DFT results

## zinc-blende GaAs in F-43m, neutral Ga vacancy, 32-atom cell
DFT-LDA results
computed widest DOS gap near the Fermi level EF: 0.404 eV
computed occupied-unoccupied gap: 0.000 eV
experiment: undoped GaAs (F-43m): band gap = 1.4 eV (300 K)

## manganese bismuthide in P6_3/mmc, (10-10) slab, 7.5 Å film
WC results
electron work function: 4.36 eV

## Pb3S2Se in P-3m1
PW91 results
computed band gap: 0.26 eV

## PtSn4 in Ccce, (001) surface, 6.4 Å film
DFT-LDA results
electron work function: 4.37 eV
experiment: PtSn4 (orthorhombic PtSn4, Ccce): work function = 4.7 eV (film, (010) face, photoemission secondary electron cut-off)

## GeFe2O4 in I41/amd, Sb substituting for Ge, 1 in 4
DFT-LDA results
energy of substitution: 1.87 eV

## Si7C in P-43m, lithium substitutional on silicon (Li_Si) (next to 1 C), 1 in 28
GFN1-xTB (tight binding) results
density of states within about 0.4 eV of the Fermi energy: 0.274 states/eV per atom

## TaWMo2 in Cmm2, (0 1 0) slab, 9.1 Å film
r2SCAN+SOC results
density of states within about 0.2 eV of the Fermi energy: 0.713 states/eV per atom

## ordered Cd0.5Hg0.5S, slab model of the (11-20) surface, about 8 Å thick ({110} on the underlying cubic axes)
HSE06@PBE results
CBM depth below vacuum: 4.51 eV